Simulation summary

We ran DFT-LDA on Co3Si (P6_3/mmc) and found that its G is 120 GPa and its E-modulus is 317 GPa. We ran r2SCAN meta-GGA on Sc8N5 (R-3m) and found that its bulk modulus K is 123 GPa. We ran r2SCAN meta-GGA on CuGaSiSe4 (I-4) and found that its max. principal κL (300 K, BTE, r2SCAN) is 8.98 W/(m K) and its lattice thermal conductivity enhancement on isotopic purification at room temperature (r2SCAN) is 1.78 %. We ran r2SCAN meta-GGA on SrIr3Ga2 (P6/mmm) and found that its width of the spectral range with hyperbolic behavior is 0.00 eV, its chroma C* is 10, its lightness index L* is 84, its red–green coordinate a* is 3, its CIELAB yellow-blue coordinate b* is 10 and its smallest principal value of ħω_p is 3.92 eV. We ran r2SCAN meta-GGA on Sr3LaMn2O8 (Amm2) (remark: the magnetic order is undecided) and found that its magnetic moment per atom is 0.50 μB/atom. When Hf6CoBi2 (P-62m) is calculated with r2SCAN meta-GGA, the cell volume per atom is 21.2 Å³/atom. We ran r2SCAN meta-GGA on orthorhombic InVO4 and found that its ε(0) is 8.9. When Mg2Pd4AlSn (R-3m) is calculated with r2SCAN meta-GGA, the formation enthalpy is -0.75 eV atom⁻¹. In the lab, SiS2 (Ibam) shows a density of 2020 kg/m³, or 2.02 g/cm³ (298 K). When SiS2 (P2_1/c) is calculated with HSE06+D3, the theoretical minimum vertical gap between the valence and conduction bands is 4.25 eV, the ρ is 2.28 g/cm³ and the formation energy ΔEcp relative to the most competing phases is -467 meV atom⁻¹. We ran r2SCAN+rVV10 on Sb8Te9 (R-3m) and found that its bulk modulus K is 33 GPa. We ran r2SCAN meta-GGA on La4GaTe3 (P2/c) and found that its ρ is 6.16 g/cm³, its formation energy ΔEcp relative to the most competing phases is 6 meV atom⁻¹, its cohesive energy per atom is 4.75 eV atom⁻¹ and its density of states at the Fermi energy is 0.37 per eV per atom. We ran TASK on wurtzite-stannite Cu2CdSiSe4 and found that its theoretical Eg,dir^TASK − Eg,fund^TASK is 0.00 eV. When Li2SrAg2 (I4/mmm) is calculated with r2SCAN meta-GGA, the cell volume per atom is 23.5 Å³/atom. We ran r2SCAN+rVV10 on Y4Bi3Te (I4/mmm) and found that its G is 38 GPa and its E-modulus is 96 GPa. We ran the Hubbard-I limit (on PBEsol, with multiplets scaled to measurement) on Pr2Zn3Ge6 (Cmcm) and found that its f-ion valence in the Hubbard-I approximation is 3 and its energy cost of promoting an electron from the occupied bands into the f states within Hubbard-I is 2.4 eV. We ran r2SCAN meta-GGA on the (10-12) surface of Ti3SnN2 (P63/mmc) and found that its surface formation energy is 1.30 J/m². When double perovskite Ba2MnWO6 (Fm-3m) is calculated with r2SCAN+U, the formation enthalpy is -2.79 eV atom⁻¹. When a Ti2GeSi(11-2) slab (P2_1/m) is calculated with r2SCAN meta-GGA, the surface formation energy is 1.59 J/m². We ran rev-vdW-DF2 on In2SnSe4 (Cccm) and found that its ρ is 5.61 g/cm³ and its formation energy ΔEcp relative to the most competing phases is 32 meV atom⁻¹. We ran r2SCAN meta-GGA on Sc2Zn (I4/mmm) and found that its clean-limit London penetration depth (r2SCAN, with any spin-orbit correction) is 82 nm, its coherence length ξ of the defect-free superconductor from r2SCAN, with any correction for spin-orbit interaction is 620 nm, its λep⟨(ħω)²⟩ is 138.5 meV² and its logarithmic average phonon frequency ω_log in r2SCAN, including any spin-orbit correction is 15.2 meV. When Zr3ZnN (Cmcm) is calculated with r2SCAN meta-GGA, the plasma energy ħω_p (r2SCAN) is 3.29 eV, the 300 K resistivity of 8-nm-wide square nanowires calculated with the r²SCAN functional is 35.7 μΩ·cm, the electrical resistivity due to phonon scattering at 77 K, calculated with Ziman's formula and the r2SCAN functional is 8.34 μΩ·cm, the Drude momentum relaxation time at room temperature calculated with r²SCAN is 7.9 fs, the r2SCAN relative temperature coefficient of the electron-phonon resistivity, d(ln ρ)/dT, at room temperature is 0.374 % per K and the r2SCAN electrical resistivity anisotropy ratio (max/min) is 5.75. We ran r2SCAN meta-GGA on CaCu4In (F-43m) and found that its ρ is 7.33 g/cm³, its formation energy ΔEcp relative to the most competing phases is 18 meV atom⁻¹, its cohesive energy per atom is 3.53 eV atom⁻¹ and its density of states at the Fermi energy is 0.43 per eV per atom. When MgBe2Te3 (Cc) is calculated with Boltzmann equation in r2SCAN, the r2SCAN BTE coherent share of κ_lat at room temperature is 1.00 %, the r2SCAN Boltzmann-transport lattice thermal conductivity anisotropy (highest/lowest direction) at room temperature is 1.08, the smallest eigenvalue of the κL tensor at room temperature (r2SCAN-BTE) is 14.65 W/(m K), the average frequency-normalised phonon broadening at room temperature at the r2SCAN level is 0.6 % and the average lattice thermal conductivity at room temperature (r2SCAN) is 15.3 W/(m K). Experimentally, Al2CO (wurtzite type, P63mc) has a density of 3.09 g/cm³ (X-ray density, x-ray diffraction). We ran r2SCAN meta-GGA on Al2CO (R-3m) and found that its ρ is 3.44 g/cm³, its formation energy ΔEcp relative to the most competing phases is 85 meV atom⁻¹ and its cohesive energy per atom is 5.83 eV atom⁻¹. When HgCdTeSe (R3m) is calculated with r2SCAN+rVV10, the G is 13 GPa and the E-modulus is 37 GPa. We ran phonons alone in r2SCAN, at 300 K on NiGaGe (F-43m) and found that its conduction-electron mean free path at room temperature calculated with r2SCAN plus any correction for spin-orbit interaction is 10.0 nm and its phonon-limited electrical resistivity at room temperature is 9.58 μΩ·cm. We ran r2SCAN meta-GGA on Ba3ZnAl4 (P63mc) and found that its intermediate-to-maximum principal plasma frequency ratio is 1, its solar absorptance of a flat surface is 47 %, its light transmittance τv of a layer of thickness 10 nm under daylight illumination is 23 %, its plasmonic quality factor −ε1/ε2 at 800 nm is 0.00, its reflectivity R(λ = 800 nm) is 49 % and its 800 nm reflectivity contrast between light polarizations is 3 points. We ran HSE06 hybrid DFT on ZnAlAsSe (Pmm2) and found that its theoretical band-gap energy is 1.85 eV. We ran HSE06 hybrid DFT on SO2 (Aea2) and found that its theoretical band-gap energy is 4.09 eV. We ran r2SCAN meta-GGA on GaAlP2 (P-4m2) and found that its ρ is 3.23 g/cm³, its formation energy ΔEcp relative to the most competing phases is 4 meV atom⁻¹ and its cohesive energy per atom is 3.93 eV atom⁻¹. We ran r2SCAN meta-GGA on B2 YAu (Pm-3m) and found that its bulk modulus K is 95 GPa. We ran r2SCAN+U on Ca4Ti4O11 (P1) and found that its magnetic moment per atom is 0.00 μB/atom.